According to DFT (r2SCAN), the cesium iodide Cs8I7 (space group Fm-3m) has a density of 3.44 g/cm³, an energy above competing phases of 17 meV/atom and a cohesive energy of 2.59 eV/atom. According to r2SCAN+rVV10, Be4 C1 Na2 P2 (space group I4/mmm) has a density of 2.35 g/cm³, an energy above competing phases of 217 meV/atom and a cohesive energy of 3.89 eV/atom. At the hybrid DFT (HSE06) level, antifluorite K2ReCl6 (space group Fm-3m) shows a calculated least direct gap of 3.00 eV. When RbCuO2 (Cmcm) is measured, the volume is 19.50 Å³/atom (diffraction). At the r2SCAN+rVV10 level, the rubidium copper oxide RbCuO2 (space group Pmmm) shows a volume of 15.3 Å³/atom. According to DFT (r2SCAN), Ta2Mo2Fe3 (space group P6/mmm) has a largest atomic moment of 2.29 μB, a magnetisation of 0.00 T, a size of the spin polarisation at Fermi level of 0.0 % and a lead of parallel spins over the best other order of -33.2 meV per magnetic atom. According to HSE06 with spin-orbit coupling, Cs2NaLaAs2 (space group P-4m2) has a calculated band gap of 1.94 eV. According to DFT (r2SCAN), LiAgF3 (space group Pca21) has a density of 4.49 g/cm³, an energy above competing phases of 44 meV/atom and a cohesive energy of 3.44 eV/atom. At the r2SCAN+U level, Lu2FeO5 (space group C2/c) shows a formation energy of -2.91 eV/atom. At the G0W0 with the Wannier-Mott model (from r2SCAN) level, Br1 Ga1 Mg1 Se2 (space group P3m1) shows an energy of the lowest direct exciton by G0W0 and the Bethe-Salpeter equation of 2.58 eV. According to DFT (r2SCAN), At4 In1 K1 (space group I-42m) has a volume of 52.6 Å³/atom. At the DFT (PBE) level, BaTaO2N (space group Pmma) (no spin) shows a formation energy of -2.36 eV/atom. At the DFT (r2SCAN) level, the manganese bismuth antimonide Mn4Bi3Sb (space group P-6m2) shows a net magnetic moment of 1.95 μB/atom. In experiments on AlBO3 (R-3c), the volume is 7.91 Å³/atom (diffraction). At the DFT (r2SCAN) level, calcite-type AlBO3 shows a volume of 7.9 Å³/atom. Experiment gives Co2VGa (Fm-3m) a saturation moment per atom of 0.49 μB. According to DFT (r2SCAN), Co2VGa (space group Fm-3m) has a net magnetic moment of 0.50 μB/atom. According to r2SCAN+D4, Ge1 I6 Pt1 (space group R-3) has a density of 5.41 g/cm³. At the G0W0@r2SCAN level, H1 K1 O4 S1 (space group P41) (start: r²SCAN) shows a least direct gap by G0W0 from r2SCAN of 9.47 eV and an excess of the least direct gap over the band gap by G0W0 from r2SCAN of 0.03 eV.